Q: What does r2SCAN meta-GGA give for wolframite-type gallium tantalate?
A: The BTE-calculated LTC along the a axis at 300 K using r2SCAN is 10.02 W m-1 K-1, the κL along b at 300 K (r2SCAN, phonon BTE) is 6.74 W m-1 K-1, the κL along c at 300 K (r2SCAN-BTE) is 11.57 W m-1 K-1, the phonon MFP at 50% of cumulative κL at 300 K from the Boltzmann transport equation with r2SCAN is 40.7 nm, the average LTC at 300 K excluding isotope scattering, from r2SCAN Boltzmann transport calculations is 9.47 W m-1 K-1 and the four-phonon scattering rate of heat-carrying phonons normalized to their total rate at 300 K (Boltzmann equation, r2SCAN functional) is 3.5 %.

Task: estimate the r2SCAN+U result for NiTeO₄ (space group P2₁/c, no. 14).
Answer: largest atom-resolved magnetic moment 1.71 μB, net magnetization 0.00 T and magnetic energy difference ΔE = E_other − EFM (lowest-energy other order) -16 meV per magnetic atom

Task: estimate the HSE06 hybrid DFT result for Hg4BeSe5 (space group I-4) (temperature: 300).
Answer: phonon thermal conductivity in the direction of highest conductivity at 300 K from HSE06 Boltzmann transport calculations 1.09 W m-1 K-1, average isotopically pure lattice thermal conductivity at 300 K (BTE, HSE06) 1.05 W m-1 K-1, HSE06-BTE ratio of four-phonon to total scattering for heat-conducting modes at T = 300 K 30.0 %, HSE06 BTE mean free path Λ50 at 50% thermal conductivity accumulation at 300 K 114.0 nm, κL along a at 300 K (HSE06, BTE) 1.09 W m-1 K-1 and BTE-calculated LTC along the b axis at 300 K using HSE06 1.09 W m-1 K-1

Task: estimate the r2SCAN+rVV10 result for the (0001) Cs₂Ga₆Ge₃Te₁₄ surface (space group P-3m1, no. 164).
Answer: ionization energy 5.0 eV

Q: What does r2SCAN+U give for SrCrF₄ (space group I4/mcm, no. 140)?
A: The mass per unit volume is 4.07 g/cm³ and the energy above the lowest-energy combination of other phases is -6 meV atom⁻¹.
Experiment gives SrCrF4 (I-4c2) a density of 4.11 g/cm³ (direct density measurement).

Task: estimate the r2SCAN meta-GGA result for eta-carbide W₄Ni₂C.
Answer: transport spin polarisation Pt (negative for minority spin) 0.00 %, smallest unscreened plasma frequency for any polarisation direction 3.58 eV, free-carrier plasma frequency along the direction where it is highest 3.58 eV, resistivity–mean free path product 14.3 10⁻¹⁶ Ω m², resistivity × electron MFP, best axis 14.3 10⁻¹⁶ Ω m² and ρ × λ (worst-case axis) 14.3 10⁻¹⁶ Ω m²

Q: What does r2SCAN+U give for monoclinic wolframite-type CuWO4 (space group P2/c)?
A: The largest atom-resolved magnetic moment is 0.74 μB, the net magnetization is 0.00 T and the magnetic energy difference ΔE = E_other − EFM (lowest-energy other order) is -9 meV per magnetic atom.
When CuWO4 (P-1) is measured, the ordered moment is 0.67 μB (for Cu).

Task: estimate the r2SCAN meta-GGA result for the (001) scheelite thorium germanate surface.
Answer: ionization energy 7.0 eV

Task: estimate the r2SCAN+U result for dibarium ferrite (Ba₂Fe₂O₅) (space group P4/mmm, no. 123).
Answer: average volume per atom 14 Å³ per atom

Q: What does HSE06 hybrid DFT give for lead sesquioxide (Pb₂O₃) (space group P2₁/c, no. 14)?
A: The average volume per atom is 16 Å³ per atom.
As measured, it has a volume of 15.28 Å³/atom (diffraction).

Q: What does r2SCAN meta-GGA give for Y₂Co₂O₇ (space group Fd-3m, no. 227)?
A: The formation enthalpy is -2.4 eV atom⁻¹.

Task: estimate the r2SCAN+DMFT at 600 K with a fixed double counting result for LuMn6Sn6 (space group P6/mmm).
Answer: change in resistivity ρ on lowering the assumed scattering rate from Γ to Γ/10 1 %, DMFT power factor in the paramagnetic state at 600 K 0.0 μW/(cm K²) and paramagnetic-state electron thermal conductivity at 600 K from dynamical mean-field theory 6.6 W m-1 K-1

Q: What does r2SCAN+rVV10 give for scandium monoselenide (ScSe) (space group P6₃/mmc, no. 194)?
A: The average volume per atom is 20 Å³ per atom.
In experiments on ScSe (Fm-3m), the volume is 20.09 Å³/atom (diffraction).

Q: What does r2SCAN+U give for rutile manganese(II) fluoride?
A: The calculated minimum direct band gap is 3.69 eV.
In experiments on MnF2 (P42/mnm), the band gap is 9.0 eV (rutile).

Task: estimate the r2SCAN+rVV10 result for the (11-23) surface of α-Al2O3 (space group R-3c).
Answer: surface energy per unit area 2.4 J/m^2
Measurements on Al2O3 (R-3c) find a mean surface energy of 1 J/m² (from equilibrium with liquid nickel, sessile drop).

Task: estimate the r2SCAN+U result for Cu₆Mn₉O₂₀ (space group P-1, no. 2).
Answer: modulus of rigidity 57 GPa and modulus of elasticity in tension 153 GPa